DFT results

YMoO3 (Pnma) by spin-polarised G0W0 from HSE06 (with r2SCAN+U's spin-orbit coupling added) → energy separation between spin-up and spin-down conduction band minima from one-shot GW on HSE06 with spin-orbit interaction 0.00 eV, G0W0(HSE06) quasiparticle gap including SOC 3.19 eV, E(lowest empty d) − E_CBM (G₀W₀/HSE06 + SOC) 0.00 eV
LiWRu2 (2 1 0) surface (Fm-3m, cubic) by r²SCAN → work function φ 4.03 eV
ZrVMo (1 1 0) surface (Imma, orthorhombic) by r²SCAN → work function φ 3.80 eV
PdPS (Pbcn, orthorhombic) by the RPA on a reaction (on r2SCAN's orbitals) → energy required to release solid sulfur (RPA) 0.47 eV per S atom
Y3VO6 (Cmc2_1, orthorhombic) by HSE06 (remark: the magnetic order is undecided) → magnetic moment 0.20 μ_B/atom
Cs3Te22 (I4/m), (001) surface by r²SCAN → work function φ 4.57 eV
SnGe3Te4 (R3m, rhombohedral) by r2SCAN+rVV10 → bulk modulus B_0 34 GPa [experiment: SnGe3Te4 (alloy, R3m): bulk modulus = 34 GPa (resonant ultrasound spectroscopy at room temperature)]
Mg2RhCu3 (10-11) surface (R-3m, rhombohedral) by r²SCAN → γ_surf 1.49 J m-2
Ti3TaN (Pm-3m, cubic) by r²SCAN → density 7.79 g/cc, formation energy ΔE_cp relative to the most competing phases 77 meV/atom, E_coh per atom 6.16 eV per atom, N(E_F) 0.52 per eV per atom
ScZrFe4 (F-43m, cubic) by r2SCAN, harmonic → min ω_opt(Γ) (r2SCAN, < 0 if imaginary) 175 1/cm, maximum Γ-point phonon frequency ω_max (r²SCAN, no non-analytic term correction) 323 1/cm, lowest wavenumber of the cell-doubling phonons calculated with r2SCAN (negative if imaginary) 122 1/cm, r²SCAN minimum phonon frequency (negative if imaginary, otherwise set to 0) 0 1/cm, highest lattice vibrational frequency from the r2SCAN meta-GGA 323 1/cm, ⟨ω_ph⟩ (r2SCAN) 206 1/cm
schafarzikite-type CoAs2O4 by r2SCAN+U → largest local moment 2.59 Bohr magnetons, saturation magnetic polarisation J_s 0.00 T, lowest energy among non-FM spin configurations, referenced to FM -6 meV per magnetic atom
ZrAgIn (F-43m, cubic) by r²SCAN → relative energy of the ZrBeSi-type structure -85 meV/atom
LaNiGe3 (Cmmm, orthorhombic) by r²SCAN → magnetic moment 0.00 μ_B/atom
Ta2VO6 (P4_2/mnm, tetragonal) by PBEsol+DMFT at 600 K → magnetic-ion character at the poorer band edge in DMFT, set to 0 if gapless or if a wide band determines the gap 8 %
Th3AlC3 (1 0 2) surface (P4/mmm, tetragonal) by r²SCAN → γ_surf 1.33 J m-2
La3Ni2Ge2 (Pbcm, orthorhombic) by PBEsol → mean atomic volume 21.1 Å³/atom
ZrTi3 (0001) surface (P6_3/mmc, hexagonal) by r²SCAN → work function φ 4.34 eV
KCl5 (P-1, triclinic) by HSE06 → computed smallest direct gap 3.23 eV
MgSO4 (Cmcm, orthorhombic) by r²SCAN → magnetic moment 0.00 μ_B/atom
Rb2TeSe4 (C2/m, monoclinic) by r2SCAN+rVV10 → shear modulus G 12 GPa, modulus of elasticity 30 GPa
pyrite-type MgSe2 by r2SCAN+rVV10 → mean atomic volume 22.3 Å³/atom
La4Mo2O11 (P42/n) by HSE06 → computed E_g 2.26 eV
CuC4H4O4·H2O (Pmn2_1, orthorhombic) by r2SCAN+rVV10 → mean atomic volume 8.7 Å³/atom
ZrAsTe (Immm, orthorhombic) by r2SCAN+D4 → computed E_g 0.00 eV
SrO2 (I4/mmm, tetragonal) by r²SCAN → density 4.75 g/cc, E_coh per atom 4.58 eV per atom [experiment: density = 4.78 g/cm³ (tetragonal, 298 K)]
B10F12 (I4_1/a, tetragonal) by diffusion Monte Carlo on cohesion (with LDA's fixed nodes, against r2SCAN+rVV10) → DMC correction to the cohesive energy -0.12 eV per atom
Ho2NiSi (Amm2), double counting: fixed, bands: r2scan, kelvin: 600 by r2SCAN+DMFT at 600 K with a fixed double counting (remark: 4f levels left out) → magnetic-ion character at the poorer band edge in DMFT, set to 0 if gapless or if a wide band determines the gap 0.00 %
Ba2OTe (P4/nmm, tetragonal) by AFQMC on the volume (with the RPA's size correction) → AFQMC equilibrium volume 36.37 Å³/atom, AFQMC volume correction -2.0 %, AFQMC bulk modulus 20.4 GPa [experiment: volume = 31.49 Å³/atom (200 K, diffraction)]
Na2AuBi (1 1 0) surface (Cmcm, orthorhombic) by r²SCAN → γ_surf 0.31 J m-2
Sc5Bi3 (Pnma, orthorhombic) by r²SCAN (remark: the magnetic order is undecided) → largest local moment 0.32 Bohr magnetons, saturation magnetic polarisation J_s 0.08 T, modulus of the electron spin polarization P(E_F) 10 %, lowest energy among non-FM spin configurations, referenced to FM 2 meV per magnetic atom
Ca2MnF6 (P-3m1) by r2SCAN+U → magnetic moment 0.00 μ_B/atom
Hg2Cd2TeS3 (C2, monoclinic) by G0W0 with spin-orbit coupling → computed E_g 0.96 eV